Q: What does TPSS give for ordered CdMnS₀.₅Se₁.₅ (P1) (+1.2% [001] uniaxial strain)?
A: The calculated band gap is 1.36 eV.

Task: estimate the DFT (PBEsol) result for Cs₂MnF₅ (P4/mmm) (remark: not the ground state).
Answer: calculated band gap 0.22 eV

Task: estimate the DFT (PBEsol) result for ordered GaAs₀.₅P₀.₅ (Pmc2₁).
Answer: calculated band gap 0.91 eV
Experimentally, GaAs0.5P0.5 (alloy, F-43m) has a band gap of 2.0 eV (300 K).

Task: estimate the HSE12s result for La₃Sc₃P₂As₃Sb (Cm).
Answer: calculated band gap 0.00 eV

Task: estimate the HSE06 hybrid DFT result for Cu₄NiCd (P4/mmm).
Answer: calculated band gap 0.00 eV

Task: estimate the HSE06 hybrid DFT result for Ca₂Y₃LuO₈ (Cm).
Answer: calculated band gap 4.71 eV

Task: estimate the PBEsol0 result for Be₄ZnTe₅ (I4̄m2).
Answer: calculated band gap 3.25 eV

Q: What does HSE06 hybrid DFT give for ScHfGa₄ (F4̄3m)?
A: The calculated band gap is 0.00 eV.

Q: What does DFT-LDA give for CuCrTe₂ (Cm) (remark: not the ground state)?
A: The calculated band gap is 0.00 eV.

Q: What does GW (G0W0@r2SCAN) give for mercurous iodide (HgI) (I4/mmm) (under 1 GPa)?
A: The calculated band gap is 2.49 eV.
When HgI (I4/mmm) is measured, the band gap is 2.37 eV (at 300 K, by optical absorption, on a single crystal).

Q: What does r2SCAN meta-GGA give for ScMnGe (I4/mmm)?
A: The calculated band gap is 0.00 eV.

Q: What does PBEsol+DMFT give for CoIr₂Ge₄ (C2/m)?
A: The calculated band gap is 0.00 eV.

Q: What does HSE06 hybrid DFT give for silicon diselenide (SiSe₂) (P2₁/c) (-3% [010] uniaxial strain)?
A: The calculated band gap is 3.19 eV.
When unstrained SiSe2 (phase not stated) is measured, the band gap is 2.4 eV.

Q: What does HSE06 hybrid DFT give for Sc₄Co₃ (R3̄m) (with the lattice vectors of Sc₄Ir₃)?
A: The calculated band gap is 0.00 eV.

Q: What does r2SCAN-L give for SrCaPd2Al4Si2 (C2)?
A: The calculated band gap is 0.00 eV.

Task: estimate the DFT-LDA result for anatase hafnium oxide.
Answer: calculated band gap 4.28 eV
Experimentally, HfO2 (monoclinic, P21/c) has a band gap of 5.8 eV.

Q: What does r2SCAN meta-GGA give for Pd3ZnO6 (Cmmm) (-1.5% uniaxial strain along [010], other dimensions held)?
A: The calculated band gap is 0.31 eV.

Q: What does MS2 give for Ti₃W₂Rh (P4/mmm)?
A: The calculated band gap is 0.00 eV.

Q: What does r2SCAN meta-GGA give for BaSn (R3̄m)?
A: The calculated band gap is 0.00 eV.

Q: What does HSE06 hybrid DFT give for TaWCo₉Cu (R3m)?
A: The calculated band gap is 0.00 eV.

Task: estimate the r2SCAN meta-GGA result for Sr₂UCu₂S₅ (C2/m) (+1% [001] uniaxial strain).
Answer: calculated band gap 0.00 eV

Task: estimate the HSE12s result for ordered Ta₀.₅Nb₀.₅Sn₂ (I422) (biaxially strained by +4.5% in the (110) plane, cell otherwise fixed).
Answer: calculated band gap 0.00 eV

Q: What does HSE06@PBE give for Ba2SbTaO6 (R-3) (at 6 GPa)?
A: The calculated band gap is 2.61 eV.

Task: estimate the HSE06@PBE result for ordered In₀.₅Ga₀.₅P (P3m1) ((0001) biaxial strain, ε = -4.5%).
Answer: calculated band gap 1.42 eV
In experiments on In0.5Ga0.5P (phase not stated), the band gap is 1.83 eV (p-type).

Task: estimate the HISS result for Ti₂W₁₀Al₃Cu (Fmm2) (biaxially strained by +4.5% in the (001) plane, cell otherwise fixed).
Answer: calculated band gap 0.00 eV

Task: estimate the DFT (PBEsol) result for Pt2Cu3Ga2 (R3m) (-1.5% uniaxial strain along [0001]).
Answer: calculated band gap 0.00 eV

Task: estimate the HSE06 hybrid DFT result for Fe7Ni (P2/m).
Answer: calculated band gap 0.00 eV

Task: estimate the rMS-RPBEl result for TiAlB₄ (P6/mmm) (biaxially strained by +3% in the (112̄0) plane, cell otherwise fixed).
Answer: calculated band gap 0.00 eV

Q: What does HSE06 hybrid DFT give for CaCdOS (P6₃mc)?
A: The calculated band gap is 2.84 eV.

Q: What does HSE06 hybrid DFT give for Cs₂Lu₂Bi₂S (I4/mmm) (uniaxially strained by +2.4% along [100], zero transverse strain)?
A: The calculated band gap is 0.00 eV.

Q: What does DFT (PBEsol) give for RuPdSi (P4/nmm)?
A: The calculated band gap is 0.00 eV.

Q: What does r2SCAN meta-GGA give for MoCrSb₄ (Cm) (biaxially strained by +2.4% in the (001) plane, cell otherwise fixed)?
A: The calculated band gap is 0.00 eV.